| Formula | Symmetry | System | measured | Method | Remark | Result |
|---|---|---|---|---|---|---|
| HfSnO4 | Cmmm | - | - | PBE | - | unit cell dimension a 6.858 Å; b-axis lattice constant 6.910 Å; lattice parameter c 3.228 Å |
| HfZrTaS6 | Cm | 2D sheet, layer count 2 | - | PBE+D3(BJ) | - | mean density of states in a window of roughly ±0.2 eV centred on EF 0.312 states/eV per atom |
| MgC2 | I4/mmm | B substituting for C, 1 in 16 | - | PBE | - | substitution energy 1.81 eV |
| Ti2AlN(11-20) surface | P63/mmc | film 6.0 angstroms in thickness | - | PBE | - | average nearest-neighbour interatomic distance 2.182 Å; film thickness measured between the outermost atomic centers 4.418 Å; min. internuclear distance 1.931 Å |
| InBP2 | R3m | neutral native phosphorus interstitial, 28-atom simulation cell, with respect to the elemental phases | - | LDA | - | ΔEf -0.41 eV |
| NiCuSi | F-43m | - | - | PBE | doubtful: it includes the strain energy of another functional's geometry | heat of formation -0.08 eV atom⁻¹ |
| wurtzite CuCl | P63mc | (11-20) surface, 7.7 Å film | - | PBE | - | surface energy γ 0.00 J m-2 |
| LuReNiAl | F-43m | neutral Lu-on-Re antisite, 32-atom cell, from the pure elements | - | PBE | doubtful: it includes the strain energy of another functional's geometry | ΔEf 0.02 eV |
| c-sodium thiophosphate(001) surface | - | film 17.3 angstroms in thickness | - | PBE+D3 | - | CBM depth below vacuum 3.47 eV |
| NaCrSe2(11-20) surface | R-3m | film 5.6 angstroms in thickness | - | PBEsol | - | workfunction 4.00 eV |
| Co | Fm-3m | (111) surface, 16.0 Å film | Co (Fm-3m): mean surface energy = 1.95 J/m² (solid at melting point) | CHGNet 0.3.0 (machine-learned potential) | - | surface energy γ 1.34 J m-2 |
| tantalum diarsenide | C2/m | neutral arsenic vacancy defect (5-fold site), in-plane strain: -0.8% biaxial, plane: (010), cell size: 36 atoms, μ_As at the As-rich limit | - | PBE | doubtful: it includes the strain energy of another functional's geometry | ΔEf 2.77 eV |
| NbSiC2 | R3m | - | - | PET-MAD-S 1.6 (machine-learned potential) | - | mean atomic volume 12.2 Å^3/atom |
| strontium disilicide | P4132 | - | SrSi2 (I41/amd): formation enthalpy = -120.9 kJ/mol (298 K, Knudsen effusion mass spectrometry and weight loss) | LDA | doubtful: it includes the strain energy of another functional's geometry | heat of formation -0.43 eV atom⁻¹ |
| gray antimony (Sb) | - | (11-20)-oriented surface, film 4.4 angstroms in thickness | bulk Sb (amorphous): band gap = 0.1 eV | optB88-vdW | - | calculated energy band gap 0.00 eV |
| 3R-niobium diselenide | R3m | 2D sheet, layer number N = 1 | NbSe2 (P63/mmc): work function = 5.9 eV | PBE | - | workfunction 5.49 eV |
| Pb2TeS | P4/mmm | - | - | PBE | - | incompressibility 44 GPa |
| Y3ScO6 | R3 | - | - | PBE | - | mean atomic volume 14.0 Å^3/atom |
| Si6C5Ge | Pmm2 | neutral carbon vacancy defect (site 3 of 3), supercell size: 48 atoms | - | PBEsol | - | mean density of states in a window of roughly ±0.4 eV centred on EF 0.077 states/eV per atom |
| Sr3CdF8 | Pm-3m | - | - | PET-MAD-S 1.6 (machine-learned potential) | - | mean atomic volume 15.4 Å^3/atom |
| ordered SrSe0.25S0.75 | Pm-3m | - | - | LDA | - | longitudinal acoustic velocity (polycrystalline average) 5.019 km/s; speed of sound (shear waves, polycrystal) 2.940 km/s; Debye temperature from elastic constants 324.9 K |
| germanium nitride | P31c | carbon substituting for nitrogen (site 3 of 4), 1 out of 16 | - | PBE | - | unit cell dimension a 8.413 Å; lattice parameter c 5.959 Å; average bond length at the dopant site (3 nearest neighbors) 1.919 Å; per-atom volume change ΔV/V0 0.868 % |
| ordered Zr0.5Ti0.5N | P-6m2 | tantalum substituting for zirconium, 11.1% Ta-doped | - | PBEsol | - | mean density of states in a window of roughly ±0.4 eV centred on EF 0.322 states/eV per atom |
| Mo | Im-3m | (111) surface, 10.0 Å film | work function = 4.3 eV (single crystal, (111) face, thermionic emission) | PBE | - | workfunction 4.01 eV |
| ordered Hf0.25Ti0.75(110) surface | P4/mmm | film 4.2 angstroms in thickness | - | PBE | - | surface energy γ 1.39 J m-2 |
| zirconium disilicide | Cmcm | - | a = 3.706, b = 14.735, c = 3.672 Å (diffraction, on the paper's own axes), density = 4880 kg/m³, or 4.88 g/cm³ (orthorhombic) | PBEsol | - | unit cell dimension a 3.676 Å; b-axis lattice constant 14.57 Å; lattice parameter c 3.658 Å; density 4.995 g/cm^3; average nearest-neighbour interatomic distance 2.567 Å; min. internuclear distance 2.412 Å |
| soda niter (sodium nitrate) | - | fluorine substituting for oxygen, 8.33% F-doped | - | r²SCAN | - | unit cell dimension a 5.104 Å; lattice parameter c 16.41 Å; d_avg (doped site to nearest atom) 2.095 Å; per-atom volume change ΔV/V0 2.350 % |
| InAuNiSn | P3m1 | - | - | PET-OMat-S (machine-learned potential) | - | shear modulus (VRH average) 28.83 GPa; E_VRH 77.77 GPa; elastic tensor component C11 111.5 GPa; elastic tensor component C12 75.06 GPa; elastic tensor component C13 58.75 GPa; elastic tensor component C33 168.7 GPa |
| Ti2Nb2C3N | I4/mmm | - | - | PET-MAD-S 1.6 (machine-learned potential) | - | speed of sound (shear waves, polycrystal) 5.266 km/s; Debye temperature from elastic constants 788.1 K |
| 6R-lead(II) iodide | R-3m | 2D sheet, layer number N = 1 | - | LDA | - | cleavage energy 0.12 J m-2 |
| niobium phosphide(110) surface | I41md | film 7.0 angstroms in thickness | - | PBEsol | - | surface energy γ 2.51 J m-2 |
| HfNb3S8 | P-3m1 | 2D sheet, layer count 2 | - | PBE+D3(BJ) | - | workfunction 5.40 eV |